Calculated properties

## 2H-SnS2 in P-3m1, +1% biaxial strain in the (0001) plane
HSE06@PBE results
computed smallest direct gap: 2.304 eV
lab value: unstrained SnS2 (P-3m1): smallest direct gap = 2.88 eV (optical measurement)